DFT results

- CdI₄Li₂ (#111): HSE06+BSE 589 nm refractive index with excitonic contributions included 2.153
- BiBr₆MgTl (#149): HLE17 harmonic average of the effective mass of holes over crystal directions 2.284 m₀
- tetragonal perovskite KNbO₃: HSE06 (remark: without LO-TO splitting) highest-frequency Γ mode without LO–TO splitting 663 cm^-1; vs experiment: KNbO3 (orthorhombic perovskite, Amm2): highest zone-centre phonon 602 cm⁻¹ (ceramic, 300 K, Raman scattering)
- L12 Ni3Sn (Pm-3m), +1.6% uniaxial strain along [001], other dimensions held: PET-OMAD-S (machine-learned potential) strain energy per atom 2.483 meV/atom, tension-positive uniaxial stress 4.021 GPa
- OsPPd (#216), same cell size and shape as OsPdAs: HSE06 (remark: without LO-TO splitting) highest-frequency Γ mode without LO–TO splitting 264 cm^-1
- Fe₂Nb₉Ru (#12): SevenNet-0 (machine-learned potential) minimum optical phonon frequency ω_min at the Γ point (imaginary modes negative) 26.44 cm^-1
- Mg₅Y (#10): HSE06 calculated energy gap 0.00 eV
- AgNi₂S₄V (#111), uniaxially strained by +2.4% along [110], zero transverse strain: PBEsol minimum optical phonon frequency ω_min at the Γ point (imaginary modes negative) 63.32 cm^-1